DFT results

Within r²SCAN, TiNbMo4 (F-43m) is found to have a volume of 16.9 Å³/atom.

Experiment gives PbHfO3 (Pbam) a volume of 14.12 Å³/atom (diffraction). Within TPSS, PbHfO3 (P21/m) is found to have a volume of 15.1 Å³/atom.